First-principles data

Crystal & Space group & Case & Functional & Remark & Result & experiment \\
\hline
Ge$_{3}$Si$_{3}$N$_{8}$ & #166 & - & PBEsol & - & second-order elastic constant C$_{13}$ 91.01 GPa; second-order elastic constant C$_{33}$ 628.5 GPa; second-order elastic constant C$_{44}$ 184.0 GPa & - \\
NaLaZr$_{2}$O$_{6}$ & #38 & - & PBE & - & direction-averaged hole mass m$_{h}$ (harmonic mean) 1.485 m_0 & - \\
SnF$_{2}$ & #92 & - & PBEsol0 & - & calculated direct band gap 5.606 eV & - \\
VMoB$_{4}$ & #187 & - & PET-OMat-S (machine-learned potential) & - & G$_{VRH}$ 218.3 GPa; E$_{VRH}$ 519.4 GPa; second-order elastic constant C$_{11}$ 559.2 GPa; second-order elastic constant C$_{12}$ 120.5 GPa; second-order elastic constant C$_{13}$ 138.8 GPa; second-order elastic constant C$_{33}$ 598.2 GPa & - \\
SnSiO4 & I-4 & - & PW91 & - & average electron effective mass 0.62 m_0 & - \\
Mg7ZnO8 & P2/m & +1.2% shear strain between [100] and [010] & PET-OMat-S (machine-learned potential) & - & strain-induced change in total energy 0.488 meV per atom; tangential stress 1.356 GPa & - \\
IrCu$_{5}$ & #166 & - & PBEsol & - & near-Fermi-level density of states (DOS, window half-width ≈ 0.2 eV) 0.626 states/eV per atom & - \\
AuAgSn$_{2}$ & #156 & at the lattice parameters of AuCuSn$_{2}$ & PBEsol & - & near-Fermi-level density of states (DOS, window half-width ≈ 0.4 eV) 0.307 states/eV per atom & - \\
GaAlN2 & Cm & - & HSE06@PBE & - & calculated direct band gap 4.050 eV & - \\
K$_{2}$GeWF$_{12}$ & #65 & at the lattice parameters of K$_{2}$SnWF$_{12}$ & PBE0@PBE & - & calculated direct band gap 5.160 eV & - \\
MgIr$_{2}$Ge & #225 & - & vdW-DF-cx & - & average volume per atom 14.4 Å³ per atom & - \\
WS$_{2}$ & #194 & -1% (0001) biaxial strain & LDA & without LO-TO splitting & maximum zone-center phonon frequency (no LO-TO splitting) 447 cm⁻¹ & unstrained WS2 (P63/mmc): highest zone-centre phonon 438.3 cm⁻¹ (powder, 300 K, infrared reflectance) \\
Cd$_{4}$S$_{3}$Se & #25 & - & MACE-MPA-0 (machine-learned potential) & without LO-TO splitting & maximum zone-center phonon frequency (no LO-TO splitting) 264 cm⁻¹ & - \\
HfSnSe4 & - & sheet & PBEsol & - & enthalpy of formation -0.77 eV per atom & - \\
In5GaSe5S & P3m1 & -1.5% uniaxial strain along [1-100] & PBE+D3(BJ) & - & average electron effective mass 0.08 m_0 & - \\
Pb$_{2}$Ge$_{2}$Se$_{3}$Te$_{3}$ & #8 & +1.5% strain applied along the [010] axis & LDA & - & largest Te–ligand distance in the first coordination shell 3.239 Å; mean ε$_{trans}$ -0.632 % & - \\